Simulation summary

1. ZrU2Na2S6 [No. 12]: r2SCAN volume 25 Å³/atom
2. Rb2SiTe2Se [No. 12]: r2SCAN+rVV10 volume 38 Å³/atom
3. TlZn2F5 [Cmcm]: r2SCAN volume 14 Å³/atom
4. Pt3Ni3Mo2 [No. 71]: r2SCAN volume 14 Å³/atom
5. Fr2Pu2O7 [C2/m]: r2SCAN volume 20 Å³/atom
6. Pd3RhCa2Ge4 [No. 115]: r2SCAN volume 18 Å³/atom
7. CsCl-type RbBr: r2SCAN+rVV10 volume 34 Å³/atom [experimental value: RbBr (Fm-3m): volume 40.65 Å³/atom (diffraction)]
8. Pt2Pd5Ni5 [No. 12]: r2SCAN volume 13 Å³/atom